crystal  space group  case  experimental value  functional  remark  theoretical band gap [eV]
In2 Se4 Tl1  Fd-3m  -  -  r2SCAN  -  0.00
fcc Ga  -  non-spin-polarized  Ga (Cmce): band gap 0 eV (a metal, no gap)  r2SCAN  -  0.00
AlGeO3  P63/mcm  -  -  HSE06  -  5.03
Cu1 Ir2 Li1 Sn2 Zr2  R3m  -  -  HSE06  -  1.01
LiAgCl2  R-3m  -  -  DD-RSH-CAM with spin-orbit coupling  -  5.78
BiAsO4  P21/m  -  -  HSE06  -  4.81
Ge1 Hg3 Te5  C222_1  -  -  G0W0 with spin-orbit coupling  -  0.69
Al2 As2 Fe2 O9  Pbam  -  -  r²SCAN+U  -  1.85
As1 Cd2 Ga1 S2  P3m1  -  -  HSE06  -  1.49
K2 Pr1 S4 Sb1  P-1  -  -  r²SCAN+rVV10  4f levels left out  1.59
Pt2 S2 Si1  Pbcn  -  -  G0W0 with spin-orbit coupling  -  0.53
AgCuMgAlSe4  I-4  -  -  r²SCAN+rVV10  -  0.00
Rb2ZnBr4  P21/m  -  -  HSE06  -  4.91
Bi1 F6 Nb1 O1  Aem2  -  -  r²SCANh  -  4.60
O30 Te9 W1  R-3  -  -  r2SCAN  -  2.00
Co1 Si1 Ta1  F-43m  -  -  HSE06  -  1.84